Computed values

orthorhombic cobalt tetraborate [Cmcm, orthorhombic], ferromagnetic (001) planes stacked antiferromagnetically / MS-B86bl / theoretical smallest direct gap: 2.207 eV
trigonal Ac2SiI2 [P-3m1, trigonal], +1% biaxial strain parallel to (0001) / r²SCANh / theoretical smallest direct gap: 1.010 eV
Cs2AuBi [Cmcm], +3% biaxial strain in the (001) plane, other dimensions held / WC / theoretical smallest direct gap: 0.629 eV
orthorhombic Sr3GeH2 [Cmcm, orthorhombic] / ωB97X / theoretical smallest direct gap: 4.406 eV
Ca2LaNaSe4 [Cmmm], on the lattice of Ca2LaAgSe4 / r2SCAN / theoretical smallest direct gap: 2.372 eV
rhombohedral Al2Sc2YN5 [R3m, rhombohedral] / HSEsol / theoretical smallest direct gap: 2.317 eV
trigonal GeSb4S7 [P-3m1, trigonal], -0.75% biaxial strain parallel to (0001) / HSE06 / theoretical smallest direct gap: 0.779 eV / hole mass (harmonic mean over directions): 0.481 m_e
triclinic silver dimolybdate [P-1, triclinic], +2% biaxial strain parallel to (100) / r²SCAN+rVV10 / theoretical smallest direct gap: 1.838 eV; vs measured: unstrained Ag2Mo2O7 (P-1): smallest direct gap = 2.71 eV (diffuse reflectance)
monoclinic PdSeBr [C2/m, monoclinic], lattice parameters set to PdSBr values / MS2 / theoretical smallest direct gap: 1.245 eV
rhombohedral AlLaS3 [R-3c, rhombohedral], uniaxial strain ∥ [1-100]: -3% / MN15 (remark: doubtful: the cells may differ in a second way, such as a distortion that only some of them made, so their differences needn't come from the stated change) / theoretical smallest direct gap: 4.082 eV
rhombohedral nitrogen [R-3c, rhombohedral], +1.2% [1-100]/[11-20] shear strain / DD-RSH-CAM / theoretical smallest direct gap: 15.02 eV; vs measured: N2 (Pa-3): optical gap = 8.5 eV (film, 6 K, VUV absorption)
C32H16B2Co2O8 [P-1], +2.4% uniaxial strain along [100] / HSE06 / theoretical smallest direct gap: 2.735 eV
monoclinic C2ZnN2Se2 [C2/m, monoclinic], under an applied pressure of 0.5 GPa / HSE06+D3(BJ) / theoretical smallest direct gap: 3.004 eV
trigonal Mg4Cd2S3Se3 [P3m1, trigonal] / HSE06 / theoretical smallest direct gap: 2.490 eV / hole mass (harmonic mean over directions): 0.519 m_e
rhombohedral WIn6O12 [R-3, rhombohedral], lattice parameters set to Tl6WO12 values / HSE06 / theoretical smallest direct gap: 2.877 eV
rhombohedral ZrPbAl2O6 [R3, rhombohedral] / mBJ / theoretical smallest direct gap: 3.996 eV
tetragonal ZnHg2Pb2Se5 [I-4m2, tetragonal], lattice parameters set to Cd2Hg2ZnSe5 values / HSE06 / theoretical smallest direct gap: 1.320 eV
C8H4N2 [P21/c] / r2SCAN / theoretical smallest direct gap: 3.599 eV
MgCd3SeTe3 [P3m1], -3.6% biaxial strain in the (0001) plane / HSE06 / theoretical smallest direct gap: 1.333 eV / median energy of the optical transitions: 5.686 eV / energy relative to the unstrained cell: 21.30 meV/atom / mean in-plane stress, positive in tension: -2.821 GPa
trigonal cadmium sulphide [P3121, trigonal] / ωB97X / theoretical smallest direct gap: 6.617 eV; vs measured: CdS (hexagonal, P63mc): band gap = 2.42 eV
double perovskite strontium aluminum tantalate [Fm-3m, cubic], +1.5% biaxial strain in (110), no Poisson relaxation / HSE06 / theoretical smallest direct gap: 4.680 eV / median energy of the optical transitions: 10.38 eV
monoclinic C4H6N6O3 [C2/c, monoclinic], +1.2% biaxial strain parallel to (001) / HSE06+D3 / theoretical smallest direct gap: 3.551 eV
tetragonal CClN [I4mm, tetragonal], under an applied pressure of 4.5 GPa / DD-PBE0 / theoretical smallest direct gap: 7.821 eV
orthorhombic PtCaO3 [Cmcm, orthorhombic] / HSE06 / theoretical smallest direct gap: 3.154 eV
chalcopyrite zinc silicon phosphide [I-42d, tetragonal], -0.8% biaxial strain parallel to (110) / GLLB-SC / theoretical smallest direct gap: 2.145 eV; vs measured: unstrained ZnSiP2 (I-42d): smallest direct gap = 3.03 eV (80 K, thermoreflection)
cubic Na2CsAs [Fm-3m, cubic] / evGW0@r²SCAN / theoretical smallest direct gap: 1.774 eV
rhombohedral TiZrSe2H2Br2 [R3m, rhombohedral], -2.25% biaxial strain parallel to (0001) / evGW0@PBEsol / theoretical smallest direct gap: 3.009 eV
orthorhombic zirconium trisulfide [Cmcm, orthorhombic] / r2SCAN / theoretical smallest direct gap: 1.348 eV; vs measured: ZrS3 (ZrSe3 type, P21/m): smallest direct gap = 2.57 eV (single crystal, E perpendicular to b, optical absorption)
orthorhombic zirconium triselenide [Cmcm, orthorhombic], under an applied pressure of 4 GPa / HSE06+D3(BJ) / theoretical smallest direct gap: 0.878 eV
cubic Sc4C3 [I-43d, cubic] / r²SCANh / theoretical smallest direct gap: 1.066 eV
double perovskite TaLa2LiO6, under an applied pressure of 6 GPa / revPBE0 (remark: doubtful: the step to a band edge, which was taken from another method's bands, may not hold here) / theoretical smallest direct gap: 6.510 eV
monoclinic C3F5AuClN [P21/m, monoclinic] / HSE06+D3 / theoretical smallest direct gap: 4.529 eV